DFT results

Formula, Symmetry, Case, Functional, Remark, Result, lab value
Au6In, P4/mmm, "Pb substituting for In, 1 in 4", DFT-HSE06, -, "near-Fermi-level density of states (DOS, window half-width ≈ 0.4 eV) 0.274 states/eV per atom", -
GeSi3, Pmmn, -, PET-OMAD-S (machine-learned potential), -, volume 20.6 Å³ per atom, -
Mo2V2S5Te3, P3m1, "neutral Te vacancy (site 1 of 3), 36-atom cell", r²SCAN+rVV10, -, "near-Fermi-level density of states (DOS, window half-width ≈ 0.4 eV) 0.334 states/eV per atom; spin polarization near E_F -3.08 %; total magnetic moment per cell 6.007 μ_B; largest local spin magnetic moment μ_spin 1.143 μ_B", -
Mo3VS6Se2, Cm, "neutral Mo vacancy defect (next to 2 S and 4 Se), 24-atom cell", r²SCAN+D3(BJ), "doubtful: the cell, or its vacuum, may be too small for this result", "near-Fermi-level density of states (DOS, window half-width ≈ 0.4 eV) 0.395 states/eV per atom", -
Be3ZnTe4, P-43m, "substitutional Au on the Be site, 1 in 12", r²SCAN+D3(BJ), doubtful, substitutional energy 1.45 eV, -
BaSr2Ru3O9, R3m, -, DFT-r2SCAN, -, theoretical density 6.395 g/cm^3; mean nearest-neighbour distance 2.139 Å; lattice parameter along the a axis 5.639 Å; lattice constant c 21.49 Å; mean nearest-neighbour (NN) distance of barium for a coordination number of 12 2.891 Å; mean nearest-neighbour (NN) distance of strontium for a coordination number of 12 2.860 Å, -
LaAgCuGe2, I-4m2, -, DFT-PBEsol, -, incompressibility 99 GPa, -
SrS2O6, -, "substitutional Cl on the S site in a sheet, 25% Cl", DFT-r2SCAN, -, total magnetic moment per cell 1 μ_B; largest local spin magnetic moment μ_spin 0.172 μ_B, -
FeCo4Al3, P4/mmm, "(110)-oriented surface, 10.0 Å film", PET-OMat-S (machine-learned potential), -, surface formation energy 2.14 J m-2, -
Y2IrRh3Ge4, C222, "substitutional In on the Ge site (next to 1 Ge and 4 Rh), 1 in 12", DFT-HSE06, -, "near-Fermi-level density of states (DOS, window half-width ≈ 0.4 eV) 0.302 states/eV per atom", -
zircon-type GdVO4, -, "substitutional Zr on the Gd site, 1 in 6", DFT-PBEsol, -, substitutional energy 1.48 eV, -
Sn6Ge9Si, Cm, "neutral Sn vacancy defect (site 1 of 6), 32-atom cell, from the pure elements", BEEF-vdW, doubtful: it includes the strain energy of another functional's geometry, defect formation enthalpy ΔH_f 0.11 eV, -
Cs2ZnS2, Ibam, "neutral He interstitial, 30-atom cell", DFT-r2SCAN, -, maximum change in position of a host atom 0.060 Å, -
Ta6AlGe, Pm-3, "neutral Al-on-Ge antisite, 32-atom cell, from the pure elements", r²SCAN+SOC, doubtful: it includes the strain energy of another functional's geometry, defect formation enthalpy ΔH_f 0.25 eV, -
delafossite LaCuO2, R-3m, "Ge substituting for Cu, 1 in 8", PBEsol+U, -, total magnetic moment per cell 1 μ_B; largest local spin magnetic moment μ_spin 0.281 μ_B, -
YNiSiN, P4/nmm, "(100)-oriented surface, 7.2 Å film", MACE-MPA-0 (machine-learned potential), -, surface formation energy 1.55 J m-2, -
Ca2Zn3Ga4Si, C222, "In substituting for Ga (site 2 of 3), 1 in 12", r²SCAN+SOC, -, "near-Fermi-level density of states (DOS, window half-width ≈ 0.4 eV) 0.232 states/eV per atom", -
Y2Cu4AlGe3, C222, -, DFT-HSE06, -, "near-Fermi-level density of states (DOS, window half-width ≈ 0.4 eV) 0.259 states/eV per atom", -
Sr2Ir3AgSn4, P-4m2, "neutral Ag-on-Sn antisite (site 1 of 3), 30-atom cell", DFT-PBEsol, -, "near-Fermi-level density of states (DOS, window half-width ≈ 0.4 eV) 0.597 states/eV per atom", -
Pt2NiGa, P4/mmm, "substitutional Sn on the Ga site, 1 in 8", DFT-PBEsol, -, lattice parameter along the a axis 3.872 Å; lattice constant c 3.663 Å; average distance from the impurity site to the 12 nearest atoms 2.731 Å; volume change per atom 1.517 %, -
Sn2SiGeO8, I-4m2, -, DFT-PBEsol, -, C44 73.65 GPa; Poisson's ratio (Hill) 0.319; longitudinal wave velocity of the polycrystalline aggregate 7.256 km s⁻¹; isotropic aggregate V_S 3.743 km s⁻¹; Debye characteristic temperature from elastic data 559.2 K, -
Sn3GeO5, P21, "neutral O vacancy defect (site 4 of 5), 36-atom cell", DFT-HSE06, -, maximum change in position of a host atom 0.431 Å, -
Pd5Au2Cu, Pbam, "substitutional Li on the Pd site (site 3 of 3), 1 in 20", r²SCAN+rVV10, -, "near-Fermi-level density of states (DOS, window half-width ≈ 0.4 eV) 0.894 states/eV per atom", -
Sr2ScNbO6, P21/c, "substitutional Cl on the O site (site 2 of 3), 1 in 24", DFT-HSE06, "doubtful: the cells may differ in a second way, such as a distortion that only some of them made, so their differences needn't come from the stated change", calculated largest eigenvalue gap in the neighborhood of the Fermi level 4.348 eV, -
Mo4Se5Te3, Cm, -, DFT (LDA), doubtful: it includes the strain energy of another functional's geometry, enthalpy of formation -0.55 eV/atom, -
CeSi, Pnma, -, MACE-MPA-0 (machine-learned potential), -, volume 23.0 Å³ per atom, volume 24.42 Å³/atom (diffraction)
RuAl6Si2, P-62m, -, DFT-PBEsol, -, min. optical phonon freq. at Γ (imag. as negative) 134.1 cm⁻¹, -
K4MgCdSn2, P-6m2, "(11-20) surface, 10.4 Å film", r²SCAN+rVV10, doubtful: it includes the strain energy of another functional's geometry, surface formation energy 0.41 J m-2, -
Ta4MoSSe9, Cm, "substitutional Sb on the Se site (site 9 of 9), 1 in 27", rVV10, -, substitutional energy 1.77 eV, -
Y3Ru3Ga8, C2/m, "substitutional Cu on the Ru site (4-fold site), 1 in 6", DFT-PBEsol, -, substitutional energy 0.08 eV, -
Hf3C2N, P-3m1, -, PET-OMAD-S (machine-learned potential), -, incompressibility 241 GPa, -
Rh2AgSe4, I41/amd, "neutral Ag-on-Rh antisite, 28-atom cell, from the pure elements", SCAN+rVV10, doubtful: it includes the strain energy of another functional's geometry, defect formation enthalpy ΔH_f 1.78 eV, -